Computed values

Hf10V3Ge [P63/mmc, No. 194] by DFT (PBE) => largest local magnetic moment (spin contribution) 0.230 μB
rhodochrosite (manganese carbonate), spins ferromagnetic by rSCAN => largest local magnetic moment (spin contribution) 4.336 μB; vs observed: MnCO3 (calcite, R-3c): ordered moment = 5 μB (for Mn)
V5Sb3P [P63/mcm] by DFT (PBE) => largest local magnetic moment (spin contribution) 0.640 μB
iron(III) bromide [R-3, No. 148], +2.4% biaxial strain in the (0001) plane by rVV10 => largest local magnetic moment (spin contribution) 3.602 μB, elastic strain energy 4.835 meV per atom, average in-plane stress (tensile positive) 1.158 GPa; vs observed: unstrained FeBr3 (R-3): ordered moment = 4.9 μB (single crystal, for Fe, 4.8 K, single-crystal neutron diffraction)
BaEuTi2O6 [P4/mmm] by DFT (PBEsol) => largest local magnetic moment (spin contribution) 6.451 μB
Sr2HfMnO6 [P4/mmm, No. 123], +2.4% biaxial strain in the (001) plane by RPBE (remark: not the ground state) => largest local magnetic moment (spin contribution) 2.829 μB
Li8VO6 [R-3, No. 148] by DFT-LDA => largest local magnetic moment (spin contribution) 0.854 μB
EuAl2Si2 [P-3m1], +1% uniaxial strain along [0001] by DFT (r2SCAN) => largest local magnetic moment (spin contribution) 6.468 μB
Co3AsO4F3 [R3] by PBE+U => largest local magnetic moment (spin contribution) 2.730 μB
Lu3Mn9Ni2 [Immm, No. 71] by DFT (PBE) => largest local magnetic moment (spin contribution) 2.840 μB
MnCl2 [C2/m] by optB88-vdW => largest local magnetic moment (spin contribution) 4.580 μB
scheelite-type potassium perruthenate by DFT (PBEsol) => largest local magnetic moment (spin contribution) 0.358 μB; vs observed: ordered moment = 0.57 μB (for Ru, 3.5 K, neutron powder diffraction)
BaPbFeBiO6 [F-43m, No. 216] by DFT (PBEsol) => largest local magnetic moment (spin contribution) 2.463 μB
Ag2Ti7Cr2O19 [C2/m, No. 12] by PBE+U => largest local magnetic moment (spin contribution) 2.640 μB
Zn2InCrO5 [P63/mmc, No. 194] by DFT (r2SCAN) => largest local magnetic moment (spin contribution) 2.920 μB
Rb2KFe2F7 [I4/mmm] by PBE+U => largest local magnetic moment (spin contribution) 3.770 μB
lithium cobalt phosphate [Pnma, No. 62] by DFT (PBE) => largest local magnetic moment (spin contribution) 2.486 μB; vs observed: ordered moment = 3.54 μB (for Co, at a low temperature, by neutron diffraction, on a single crystal)
Cs2CoSe2O6 [C2/m, No. 12] by DFT (r2SCAN) => largest local magnetic moment (spin contribution) 2.710 μB
nickel chloride, sheet by DFT (PBEsol) => largest local magnetic moment (spin contribution) 1.457 μB
Zn2NiO3 [P-3m1, No. 164] by DFT (PBE) => largest local magnetic moment (spin contribution) 1.532 μB
CuCrO2 [C2/m] by hybrid DFT (HSE06) => largest local magnetic moment (spin contribution) 2.842 μB; vs observed: CuCrO2 (R-3m): ordered moment = 2.8 μB (single crystal, for Cr, 5 K, neutron diffraction)
FeZn5O6 [Cm, No. 8] by PBEsol+U => largest local magnetic moment (spin contribution) 3.759 μB
manganese(III) chloride [P3212, No. 153] by rVV10 (remark: not the ground state) => largest local magnetic moment (spin contribution) 3.451 μB
CdMnTe2 [P3m1] by DFT (r2SCAN) (remark: not the ground state) => largest local magnetic moment (spin contribution) 4.313 μB
KMn4O8 [C2/m, No. 12] by PBE+U => largest local magnetic moment (spin contribution) 3.870 μB
Na2Mn2AsSb [P4mm] by DFT (PBEsol) => largest local magnetic moment (spin contribution) 3.441 μB
MnBi2S4 [R-3m, No. 166] by rev-vdW-DF2 => largest local magnetic moment (spin contribution) 4.267 μB
L11 NiCu, -3.6% biaxial strain in the (0001) plane, other dimensions held by DFT (r2SCAN) (remark: doubtful) => largest local magnetic moment (spin contribution) 0.293 μB
MnNiO2 [P3m1] by DFT (PBE) => largest local magnetic moment (spin contribution) 4.317 μB
Sr3MgCoO6 [R-3c, No. 167], spins ferromagnetic by DFT (r2SCAN) => largest local magnetic moment (spin contribution) 0.842 μB
Ba2HgFeS4 [P4/mmm], +1% biaxial strain in the (110) plane, other dimensions held by HSEsol => largest local magnetic moment (spin contribution) 3.287 μB
lead iron tantalate [Fm-3m, No. 225], spins ferromagnetic by optB86b-vdW+U => largest local magnetic moment (spin contribution) 4.287 μB; vs observed: Pb2FeTaO6 (alloy, R3m): ordered moment = 3.08 μB (for Fe, 10 K, neutron powder diffraction)